NiNaRb2F6 (space group #139), bands: r2scan; constrained RPA (on r2SCAN's bands without spin); cRPA Hubbard U for the frontier d bands: 6.4 eV; JH (cRPA, frontier d bands): 0.48 eV; U_cRPA/W for the frontier d states: 2.63; ratio (cost of electron transfer between two ions)/(orbital broadening by hopping): 18.75
In2Au4Sm (space group #139); DFT (r2SCAN) (remark: 4f moments left out); magnetic moment per atom: 0.0 μ_B/atom
SnHgBa (space group #194); the RPA on formation and cohesion (on PBEsol's orbitals) (remark: from white Sn); compound formation energy from RPA total energies: -0.68 eV per atom
Zr2WFe3 (space group P63/mmc); DFT-PBE; magnetic moment per atom: 0.0 μ_B/atom
FeNa2O3 (space group #9); DFT (r2SCAN); magnetic moment per atom: 0.0 μ_B/atom
NaB3O5 (space group #4); r2SCAN+rVV10; cell volume per atom: 9 Å^3/atom; vs lab value: NaB3O5 (P21/c): volume 11.12 Å³/atom (diffraction)
VKS2 (space group #122); DFT (r2SCAN); magnetic moment per atom: 0.5 μ_B/atom
CrCuCs2F6 (space group #225); r2SCAN+U; magnetic moment per atom: 0.0 μ_B/atom